Computed values

DFT-HSE06 run on rhombohedral As2Te2Se (R-3m, #166) finished: computed VBM–CBM gap = 0.76 eV [experimental value: As2Te2Se (amorphous): optical gap = 0.83 eV (298 K, glass; edge at 15% transmission, 0.178 cm thick (absorption about 8 cm-1), optical transmission)]
DFT-r2SCAN run on orthorhombic AgZnInTe3 (C2221, #20) finished: computed VBM–CBM gap = 0.78 eV
r²SCAN0 run on Ca16YZr15O48 (P-1) finished: computed VBM–CBM gap = 1.33 eV
DD-RSH-CAM with spin-orbit coupling run on cubic CuAl5Se8 (F-43m, #216) finished: computed VBM–CBM gap = 1.90 eV
DFT-HSE06 run on tetragonal Ba7SrNb4V4O24 (I-42m, #121) finished: computed VBM–CBM gap = 2.37 eV
DFT-r2SCAN run on orthorhombic V3W3B8 (Pmm2, #25) finished: computed VBM–CBM gap = 0.00 eV
DFT-HSE06 run on Na2CdSe2 (Ibam) finished: computed VBM–CBM gap = 2.21 eV
DFT-HSE06 run on tetragonal Na6WN4 (P42/nmc, #137) finished: computed VBM–CBM gap = 2.46 eV
r²SCAN+rVV10 run on bismuth iridate pyrochlore finished: computed VBM–CBM gap = 0.00 eV [experimental value: band gap = 0 eV (a metal, no gap)]
DFT-r2SCAN run on triclinic KCu4(PO4)3 (P-1, #2) finished: computed VBM–CBM gap = 1.31 eV
DFT-HSE06 run on eitelite Na2Mg(CO3)2 finished: computed VBM–CBM gap = 6.59 eV
DFT-HSE06 run on monoclinic InGa2Te3 (C2/m, #12) finished: computed VBM–CBM gap = 1.63 eV
DFT-HSE06 run on cubic Sr3Nb4O12 (Im-3, #204) finished: computed VBM–CBM gap = 0.00 eV
DD-r²SCANH with spin-orbit coupling run on monoclinic Ga7BN8 (Cm, #8) finished: computed VBM–CBM gap = 3.87 eV
DFT-HSE06 run on Sc2Mo3O12 (Pbcn) finished: computed VBM–CBM gap = 5.22 eV
DFT-HSE06 run on cubic Ba3SnS4 (Pm-3m, #221) finished: computed VBM–CBM gap = 1.44 eV